Computed values

PbSnO3 (lead metastannate) (space group Amm2, No. 38) by CHGNet 0.3.0 (machine-learned potential) (remark: without LO-TO splitting) → highest phonon wavenumber at q = 0 (without LO–TO splitting) 542 cm-1
ZrTiPdSi3 (space group Amm2) by PET-OMat-S (machine-learned potential) (remark: without LO-TO splitting) → highest phonon wavenumber at q = 0 (without LO–TO splitting) 345 cm-1
YAl2InN4 (space group Cmmm, No. 65) by PET-MAD-S 1.6 (machine-learned potential) (remark: without LO-TO splitting) → highest phonon wavenumber at q = 0 (without LO–TO splitting) 749 cm-1
YLuO3 (space group P3m1) by PBE (remark: without LO-TO splitting) → highest phonon wavenumber at q = 0 (without LO–TO splitting) 503 cm-1
BaS (barium sulfide) (space group P6_3/mmc, No. 194), +1.6% strain applied along the [1-100] axis by PET-OMat-S (machine-learned potential) (remark: without LO-TO splitting) → highest phonon wavenumber at q = 0 (without LO–TO splitting) 223 cm-1 [experimental value: unstrained BaS (Fm-3m): highest zone-centre phonon = 150 cm⁻¹ (infrared reflection TO mode)]
AlNbO4 (aluminum niobate) (space group Pbcn, No. 60) by SevenNet-0 (machine-learned potential) (remark: without LO-TO splitting) → highest phonon wavenumber at q = 0 (without LO–TO splitting) 809 cm-1
t-zirconia, +1.6% strain applied along the [100] axis by PBEsol (remark: without LO-TO splitting) → highest phonon wavenumber at q = 0 (without LO–TO splitting) 640 cm-1 [experimental value: unstrained ZrO2 (tetragonal, P42/nmc): highest zone-centre phonon = 648 cm⁻¹ (powder, Raman spectroscopy)]
PtS2 (platinum disulfide) (space group P-3m1, No. 164) by PBE+D3(BJ) (remark: without LO-TO splitting) → highest phonon wavenumber at q = 0 (without LO–TO splitting) 332 cm-1 [experimental value: PtS2 (P-3m1): highest zone-centre phonon = 343 cm⁻¹ (film, Raman)]
InTe (indium monotelluride) (space group Pnnm, No. 58) by PBEsol (remark: without LO-TO splitting) → highest phonon wavenumber at q = 0 (without LO–TO splitting) 180 cm-1
GaN (gallium nitride), biaxially strained by -1.5% in the (0001) plane by vdW-DF2 (remark: without LO-TO splitting) → highest phonon wavenumber at q = 0 (without LO–TO splitting) 625 cm-1 [experimental value: unstrained GaN (P63mc): highest zone-centre phonon = 692 cm⁻¹ (300 K, inelastic x-ray scattering)]
ordered In0.5Al0.5N (space group R3m, No. 160), constrained to the InGaN2 lattice by r2SCAN (remark: without LO-TO splitting) → highest phonon wavenumber at q = 0 (without LO–TO splitting) 695 cm-1
MgO (magnesium oxide), sheet by MACE-MPA-0 (machine-learned potential) (remark: without LO-TO splitting) → highest phonon wavenumber at q = 0 (without LO–TO splitting) 489 cm-1